Simulation summary

ScInO₃ in R3c
functional: RPBE
hole effective mass mh* harmonically averaged over directions: 1.865 m_e

ordered LiTa₀.₅Nb₀.₅O₃ in R3
functional: PET-OMAD-S (machine-learned potential)
volume per atom: 10.5 Å^3/atom

CdZnSi in P-6m2, at 8 GPa
functional: rSCAN
density of states within about 0.2 eV of the Fermi energy: 0.295 states/eV per atom

CaNiGeH in P4/nmm, -1% isotropic strain within the (100) plane
functional: PBEsol
volume per atom: 14.5 Å^3/atom
expt.: unstrained CaNiGeH (P4/nmm): volume = 15.52 Å³/atom (diffraction)

Zr₂Ti₂CrN₅ in Immm, ε_[100] = +3%, uniaxial
functional: PBEsol
longest Cr bond length in the first coordination shell: 2.173 Å
average transverse strain: -0.727 %

ordered HgSe₀.₂Te₀.₈ in Cm
functional: Stillinger-Weber (force field)
volume per atom: 32.5 Å^3/atom

Ga-II in I4̄3d, ε_[110] = +1.5%, uniaxial
functional: PET-OMat-S (machine-learned potential)
volume per atom: 19.0 Å^3/atom
expt.: unstrained Ga (Cmcm): volume = 18.68 Å³/atom (257 K, diffraction)

TaNiGeSi in Pm
functional: PBEsol
ρ: 9.851 g/cm3
nearest-neighbor distance averaged over all atoms: 2.427 Å
cell parameter a: 6.021 Å
cell length b: 2.930 Å
c lattice constant: 6.507 Å
lattice angle β of the conventional cell: 91.52 degrees

Au₂CuInSn₄ in P2/m, ε_[100] = +0.75%, uniaxial
functional: MACE-MPA-0 (machine-learned potential)
volume per atom: 24.4 Å^3/atom

rock-salt LiBr in Fm-3m
functional: PBEsol
Poisson's ratio (Hill): 0.230
aggregate compressional wave velocity VP: 3.866 km/s
shear sound speed (polycrystalline): 2.290 km/s
elastic-constant Debye temperature TD: 279.3 K
expt.: Poisson's ratio = 0.267 (single crystal, 300 K), longitudinal speed of sound = 3.624 km/s (rock salt, 295 K, Hill average of single-crystal elastic constants, ultrasonic pulse), transverse speed of sound = 2.083 km/s (rock salt, 295 K, Hill average of single-crystal elastic constants, ultrasonic pulse), Debye temperature = 340 K (from measurements near half the Debye temperature)

ordered Cd₀.₅Zn₀.₅PtF₆ in P1̄, under biaxial strain of -4.5% in the (001) plane, other dimensions fixed
functional: HSE06@PBE
computed direct band gap: 4.261 eV

ordered In₀.₁₂₅Ga₀.₃₇₅Al₀.₅N in Cm
functional: PBEsol0
computed direct band gap: 4.034 eV

ScAlSb2 in P3m1, at 4 GPa
functional: HSEsol
computed direct band gap: 1.829 eV

BaSn₂S₃ in Cmcm
functional: SCAN
remark: doubtful: it includes the strain energy of another functional's geometry
enthalpy of formation: -0.63 eV per atom

ordered MoS₁.₂₅Te₀.₇₅ in Pm, +3% [010] uniaxial strain, lateral dimensions fixed
functional: PET-MAD-S 1.6+D3(BJ) (machine-learned potential)
energy difference ΔE with respect to the unstrained lattice: 9.320 meV atom⁻¹
σ_uniaxial (tensile > 0): 4.711 GPa

ordered Cd₀.₅Zn₀.₅C₂N₂S₂ in I4̄, ε_[001] = +1.2%, uniaxial
functional: PBEsol
average transverse strain: -0.159 %

Y₃NiAlS₇ in P6₃
functional: LDA+U
remark: not the ground state; doubtful
magnetic moment per atom: 0.17 μB per atom

CdHgAsCl in R3m, at p = 1 GPa
functional: PET-MAD-S 1.6 (machine-learned potential)
volume per atom: 28.9 Å^3/atom

HfSnS2Se2 in P3m1
functional: GW (G0W0@PBE)
computed electronic band gap: 0.84 eV

Ta₃SnS₆ in P6₃/mcm
functional: PBE
remark: doubtful: it includes the strain energy of another functional's geometry
enthalpy of formation: -1.04 eV per atom

Ti in P6/mmm, at 6 GPa
functional: spline MEAM (force field)
volume per atom: 16.5 Å^3/atom
expt.: Ti (P63/mmc) at ambient pressure: volume = 17.64 Å³/atom (diffraction)

ordered BaHf₀.₅Zr₀.₅O₃ in P4/mmm, lattice fixed to that of Sr₂HfZrO₆
functional: PBE
nearest-neighbor distance averaged over all atoms: 2.250 Å
⟨dNN⟩ (Ba site, 12-fold coordination): 2.942 Å

TiSiC₂ in P3m1
functional: HSE06
computed electronic band gap: 1.85 eV

BiSe in Fm-3m
functional: LDA
density of states within about 0.2 eV of the Fermi energy: 0.715 states/eV per atom

Pt₂Si in I4/mmm, at p = 10 GPa
functional: PBE
dilatation ΔV/V: -4.242 %

Ga₂AlSb₃ in Pm
functional: HSE06@PBE
computed direct band gap: 0.936 eV

CdI₂, 2D form
functional: LDA
ionization potential (IP): 6.41 eV

GaAlSb2 in P3m1, -1.5% biaxial strain in the (10-10) plane
functional: PET-OMAD-S (machine-learned potential)
lowest zone-centre optic mode frequency (negative when imaginary): 28.88 cm^-1

ZrTi₂SnO₈ in Imm2
functional: WC
volume per atom: 11.5 Å^3/atom

hexagonal La₂O₃
functional: PBE0
computed direct band gap: 6.238 eV
expt.: La2O3 (C-form, Ia-3): optical gap = 5.6 eV (film, onset of strong absorption, UV absorption edge)

Zn3S2Se in Imm2, -3% biaxial strain in the (010) plane
functional: GLLB-SC
computed direct band gap: 3.034 eV

ordered Ba₀.₅Sr₀.₅Ga₂Te₄ in C2, ε_[001] = -0.75%, uniaxial
functional: HSE06@PBE
computed direct band gap: 1.254 eV